Calculated properties

GW (G₀W₀@PBE) predicts that ZnSe [P6222] has a calculated smallest direct gap of 1.599 eV. When ZnSe (F-43m) is measured, the band gap is 2.8 eV (0 K).

DFT-PBEsol gives BiAlS3 [R3c] (at 1.5 GPa) a lowest optical phonon frequency at Γ (imaginary shown as negative) of 64.66 cm⁻¹ and an average electronic part of the relative permittivity of 10.92.

DFT (r2SCAN) predicts that rhombohedral cadmium sulphide [R3m, no. 160] (initial space group R3m, form 1) has a calculated energy band gap of 1.52 eV. As measured, CdS (hexagonal, P63mc) has a band gap of 2.42 eV.

DFT (r2SCAN) gives rock-salt SnS [Fm-3m] (on the lattice of SnSe) a VRH shear modulus G of 27.21 GPa, a modulus of elasticity (Hill average) of 65.64 GPa, a C11 of 87.60 GPa, a C12 of 12.04 GPa, a C44 of 21.80 GPa and a VRH Poisson's ratio of 0.206. In experiments on unstrained SnS (Pnma), the shear modulus is 23.11 GPa (polycrystal, 97% dense, ultrasonic speeds), the Young's modulus is 39.6 GPa (ultrasonic pulse echo) and the Poisson's ratio is 0.37 (ultrasonic pulse echo).

SevenNet-0+D3(BJ) (machine-learned potential) gives Sb2S3 [C2/m] a heat of formation of -0.36 eV atom⁻¹. In the lab, Sb2S3 (amorphous) shows a formation enthalpy of -147.3 kJ/mol (298 K, orange).

DFT-PBE gives tetragonal Ag$_{3}$Cl$_{2}$Br [I4/mmm, no. 139] (remark: without LO-TO splitting) a top zone-centre optical mode of 165 cm⁻¹.

hybrid DFT (HSE06) gives PbSi5Ge6 [C2] a calculated smallest direct gap of 1.065 eV.

DFT (LDA) gives tetragonal Pb$_{4}$SnSe$_{5}$ [I4/mmm, no. 139] a volume per atom of 27.8 A^3/atom.

AM05 gives orthorhombic Ti$_{3}$CoPd$_{2}$Ge$_{3}$ [Amm2, no. 38] (remark: doubtful: it includes the strain energy of another functional's geometry) a heat of formation of -0.70 eV atom⁻¹.

DFT-PBE gives tetragonal TiTaO$_{4}$ [I$\bar{4}$m2, no. 119] (ε_[100] = -1%, uniaxial) a volume per atom of 12.7 A^3/atom.

DFT-PBE predicts that cubic SrTiO3 [Pm-3m] has a length of lattice vector a of 3.942 angstrom, a ρ of 4.972 g cm⁻³, a ⟨d$_{NN}$⟩ of 2.134 angstrom, a shortest Ti–neighbor distance in the first coordination shell of 1.971 angstrom and a longest center-to-vertex distance in the Ti coordination polyhedron of 1.971 angstrom. In the lab, it shows a = 3.905 Å (perovskite, 298 K) and a density of 5.13 g/cm³ (specific gravity).

DFT-PBE gives PbCdSe2 [P3m1] a heat of formation of -0.49 eV atom⁻¹.

MACE-MPA-0 (machine-learned potential) predicts that tetragonal CaPbZrTiO$_{6}$ [P4mm, no. 99] has a lowest optical phonon frequency at Γ (imaginary shown as negative) of 23.07 cm⁻¹.

DFT-PBE predicts that tetragonal MgAlLuO$_{4}$ [I4mm, no. 107] has an electron effective mass m* of 0.26 m₀.

DFT-PBEsol predicts that MgCdZn2O4 [P3m1] (-1.5% biaxial strain in the (0001) plane) has a length of lattice vector a of 3.266 angstrom, a c-axis lattice parameter of 10.98 angstrom, a ρ of 5.427 g cm⁻³, a ⟨d$_{NN}$⟩ of 1.984 angstrom, a shortest Cd–neighbor distance in the first coordination shell of 2.145 angstrom and a longest center-to-vertex distance in the Cd coordination polyhedron of 2.201 angstrom.

DFT (r2SCAN) predicts that rhombohedral ordered Mg$_{0.5}$Zn$_{0.5}$HfO$_{3}$ [R3, no. 146] ((0001)-plane biaxial strain: -0.8%) (remark: doubtful) has a hole conductivity effective mass (directional harmonic mean) of 2.279 m₀.

DFT-PBE gives trigonal ordered Cd$_{0.5}$Zn$_{0.5}$Se$_{0.5}$Te$_{0.5}$ [P3m1, no. 156] a heat of formation of -0.52 eV atom⁻¹.

DFT-PBE gives trigonal Ga$_{3}$Al$_{2}$InN$_{3}$P$_{3}$ [P31m, no. 157] a heat of formation of -0.40 eV atom⁻¹.

DFT-PBE predicts that hexagonal La$_{2}$TiN$_{2}$S$_{2}$ [P$\bar{6}$m2, no. 187] (cell parameters taken from La$_{2}$ZrN$_{2}$S$_{2}$) (remark: doubtful: the gap is so narrow that the bands may be crossed or inverted) has a calculated energy band gap of 0.04 eV.

DFT-PBEsol gives hexagonal tungsten mononitride [P6$_{3}$mc, no. 186] a bulk modulus of 322 GPa. When WN (P-6m2) is measured, the bulk modulus is 383 GPa.

DFT (r2SCAN) gives an isolated sheet of ordered GaSe$_{0.75}$S$_{0.25}$ a calculated energy band gap of 2.48 eV.

DFT (r2SCAN) gives SnGe [Imm2] a volume per atom of 28.8 A^3/atom.

DFT (LDA) gives orthorhombic Co$_{4}$Ni$_{3}$Cu [Pmmm, no. 47] (ε_[010] = -1.5%, uniaxial) a volume per atom of 10.1 A^3/atom.

Stillinger-Weber (force field) gives trigonal Cd$_{3}$S$_{2}$Te [P3m1, no. 156] ((0001) in-plane biaxial strain of -3%, no out-of-plane cell relaxation) a strain-induced change in total energy of 21.87 meV/atom and a mean biaxial stress (tension positive) of -4.682 GPa.